Tl2In3Br3I2 (C2/m) was studied in PBEsol, where its formation enthalpy equals -0.7 eV/atom.
Within HSE12, LaAlGa2O6 (R-3) is found to have a calculated direct gap E_g,dir of 6.106 eV.
YScZnNi (F-43m) was studied in PBEsol (remark: without LO-TO splitting), where its ω_max(Γ) equals 206 cm⁻¹.
Within LDA, CaPb₂TeO₆ (No. 12) (remark: doubtful: it includes the strain energy of another functional's geometry) is found to have a formation enthalpy of -1.8 eV/atom.
Within LMBJ, Ga6AsP3Sb2 (P1) (remark: doubtful) is found to have a m_e* of 0.22 m0.
HfCu2Zn (P4/mmm) was studied in r²SCAN+SOC, where its V/N equals 15 Å3/atom.
Within RPA@r²SCAN, NbZrCN (No. 160) is found to have a formation enthalpy of -1.2 eV/atom.
Within BEEF-vdW, SnGe₃S₂Se₆ (No. 6) is found to have a V/N of 26 Å3/atom.
CuZn₂GaTe₄ (No. 121) (under biaxial strain of -0.8% in the (100) plane) was studied in PBEsol, where its calculated energy gap equals 0.7 eV.
SrZrO₃ (strontium zirconate) (No. 194) was studied in r2SCAN, where its V/N equals 15 Å3/atom. Experiment gives SrZrO3 (Pnma) a volume of 13.79 Å³/atom (diffraction).
Within r²SCAN+rVV10, ZnGeO₃ (zinc metagermanate) (No. 155) is found to have a V/N of 10 Å3/atom.
Within HSE06, InAlPSb (No. 25) is found to have a calculated direct gap E_g,dir of 0.875 eV.
MgAg₂GeS₄ (No. 121) was studied in r2SCAN, where its harmonic mean of the directional hole effective masses equals 0.529 m0.
Within HSE06, chalcopyrite cadmium germanium phosphide (under biaxial strain of -2% in the (110) plane) is found to have a calculated energy gap of 1.8 eV. As measured, unstrained CdGeP2 (chalcopyrite, I-42d) has a band gap of 1.8 eV (298 K).
Within PBEsol+D3, Rb₂CaCd₂Te₄ (No. 12) is found to have a m_e* of 0.18 m0.
WSbO₄ (No. 30) was studied in OFR2 (remark: doubtful: it includes the strain energy of another functional's geometry), where its formation enthalpy equals -1.7 eV/atom.
Within HSE06, Ga5AlN4P2 (P3m1) is found to have a formation enthalpy of -0.4 eV/atom.
La2Cr2O3Te2 (I4/mmm) was studied in PBEsol (remark: not the ground state), where its net magnetization equals 0.7 Bohr magnetons per atom.
Within r2SCAN, 8H-silicon carbide (under biaxial strain of +1% in the (0001) plane) (remark: without LO-TO splitting) is found to have an ω_max(Γ) of 954 cm⁻¹. Experiment gives unstrained SiC (3C (zinc blende), F-43m) a highest zone-centre phonon of 797.5 cm⁻¹ (292 K, FTIR reflectance).
Within r2SCAN, CuHg₂TlTe₄ (No. 8) is found to have a lowest zone-centre optic mode frequency (negative when imaginary) of 18.52 cm⁻¹.
Within r²SCAN+D3(BJ)-ATM, SrCu₂SiS₄ (No. 121) (+3.6% biaxial strain parallel to (001), zero out-of-plane strain) is found to have a lowest zone-centre optic mode frequency (negative when imaginary) of 26.81 cm⁻¹, a relative permittivity ε_r (electronic contribution, averaged over directions) of 6.163 and a n_∞ (orientational average) of 2.482.
Within HSEsol, Hg₃In₃As₂PSe₃ (No. 8) is found to have a harmonic mean of the directional hole effective masses of 0.105 m0 and a mixing energy relative to HgInAsSe and HgInPSe in the R3m structure of -0.230 meV/atom.
Within vdW-DF2, Nb₄Co (No. 69) is found to have a V/N of 18 Å3/atom.
LiCuGa₂Se₄ (No. 82) (+1.5% [110] uniaxial strain, lateral dimensions fixed) was studied in PBEsol (remark: without LO-TO splitting), where its ω_max(Γ) equals 359 cm⁻¹.
PtS₂Cl₂ (No. 12) was studied in rev-vdW-DF2, where its V/N equals 21 Å3/atom.
Within Tersoff (force field), Ge (germanium) (No. 12) is found to have a V/N of 24 Å3/atom. Experiment gives Ge (Fd-3m) a volume of 22.64 Å³/atom (298 K, diffraction).
Ga2AlAsS3 (Cm) was studied in HSE06, where its V/N equals 23 Å3/atom.
Within PET-OMat-S (machine-learned potential), Pd₉In₂Sn (No. 164) is found to have a V/N of 16 Å3/atom.
Within r²SCAN+D3(BJ), ordered TiTe₀.₅Se₂.₅ (No. 6) is found to have a ρ_calc of 5.634 g/cc, an average nearest-neighbor distance of 2.509 Å, an a of 5.353 Å, a unit cell dimension b of 3.577 Å, a length of lattice vector c of 9.583 Å and an interaxial angle β in the conventional cell of 96.76 degrees.
rocksalt cesium fluoride was studied in WC, where its calculated direct gap E_g,dir equals 5.726 eV.
Within PBEsol, NaLaSn2O6 (R3) (on the lattice of NaLaTi2O6) (remark: without LO-TO splitting) is found to have an ω_max(Γ) of 865 cm⁻¹.
Within HSE06, V₆CN₂ (No. 149) (in the Ta₆CN₂ lattice) is found to have a density of states within about 0.2 eV of the Fermi energy of 0.436 states/eV per atom.